According to DFT (PBEsol), trigonal RbK₂Nb₃O₉ (P3m1) (remark: doubtful) has a hole effective mass mh* harmonically averaged over directions of 1.671 m_e.
According to optPBE-vdW, orthorhombic W₂MoC₂Si (Amm2) has a DOS near EF (about ±0.2 eV) of 0.435 states/eV per atom.
At the r2SCAN+rVV10 level, monoclinic Rh₁₀SnPb (C2/m) shows a formation enthalpy of -0.06 eV per atom.
At the r2SCAN+rVV10 level, monoclinic SbAsTe₃ (C2/m) (remark: doubtful: it includes the strain energy of another functional's geometry) shows a formation enthalpy of -0.05 eV per atom.
At the DFT (PBEsol) level, orthorhombic InAl₂B₂N₅ (Imm2) (+3% uniaxial strain along [001]) shows an energy relative to the unstrained structure of 8.876 meV/atom and a uniaxial stress (tension positive) of 10.59 GPa.
At the r2SCAN+SOC level, orthorhombic TaV₂C₂ (Immm) shows a DOS near EF (about ±0.2 eV) of 0.444 states/eV per atom.
At the DFT (PBEsol) level, TiMg (P4/nmm) shows a volume per atom of 19.0 A^3/atom.
According to CAM-B3LYP, trigonal MgZn₂O₃ (P3m1) (+3% biaxial strain in the (0001) plane) has a calculated min. direct gap of 5.996 eV. In the lab, MgZn2O3 (alloy, P63mc) shows a band gap of 3.99 eV (film, optical transmission).
At the PBEsol+D3 level, RbMgAs3O6 (R3) shows a me* of 0.95 m_e.
According to HSE06 hybrid DFT, LaAgIn5 (P4/mmm) (remark: without LO-TO splitting) has a highest phonon wavenumber at q = 0 (without LO–TO splitting) of 153 cm^-1.
According to SevenNet-0 (machine-learned potential), tetragonal ScInAl₂N₄ (P4̄m2) (at 7.5 GPa) has a volume per atom of 12.4 A^3/atom.
According to optB86b-vdW, trigonal PdTeSe (P3m1) has a volume per atom of 22.1 A^3/atom.
According to MACE-MPA-0 (machine-learned potential), tetragonal NiAgPb₄ (P4/mmm) has a volume per atom of 26.8 A^3/atom.
At the r2SCAN+D3(BJ) level, trigonal HfZrTiS₆ (P3m1) (-1.5% uniaxial strain along [11-20]) (remark: without LO-TO splitting) shows a highest phonon wavenumber at q = 0 (without LO–TO splitting) of 374 cm^-1.
According to DFT (PBEsol), Ca2N2F (C2/c) (-1% biaxial strain in the (001) plane) has a volume per atom of 14.3 A^3/atom.
According to PET-OMAD-S (machine-learned potential), monoclinic VAu (P2₁/m) has a formation enthalpy of -0.02 eV per atom.
According to HSE06 hybrid DFT, monoclinic Rb₅TlC₂O₆F₂ (Pm) has a calculated energy band gap of 5.16 eV.
According to HSE06 hybrid DFT, tetragonal Y₂InCu₃ (P4mm) has a DOS near EF (about ±0.2 eV) of 0.504 states/eV per atom.
According to WC, tetragonal WRh₂Al (I4/mmm) (on the lattice of TaRh2Al) has a DOS near EF (about ±0.2 eV) of 0.953 states/eV per atom and a mean Fermi speed of 2.817 10⁵ m/s.
According to r2SCAN+SOC, orthorhombic BaPtInSn₂ (Imm2) has a DOS near EF (about ±0.2 eV) of 0.394 states/eV per atom.
According to PET-MAD-S 1.6 (machine-learned potential), orthorhombic GaAl₂P₃ (Imm2) (+3% biaxial strain in the (001) plane) has a volume per atom of 21.1 A^3/atom.
At the HSEsol level, ErPtBi (F-43m) (+1% biaxial strain in the (001) plane) shows a calculated energy band gap of 0.00 eV.
According to PET-OMAD-S (machine-learned potential), Hf2ScN (P63/mmc) (remark: without LO-TO splitting) has a highest phonon wavenumber at q = 0 (without LO–TO splitting) of 502 cm^-1.
At the r2SCAN meta-GGA level, Al3InAsSb3 (Cm) shows a density of 4.558 g/cm^3, an avg. NN distance rNN of 2.576 Å, an a-axis length of 8.703 Å, a cell parameter along the b axis of 8.684 Å, a unit-cell parameter c of 7.503 Å and an angle β between the conventional lattice vectors a and c of 125.2 °.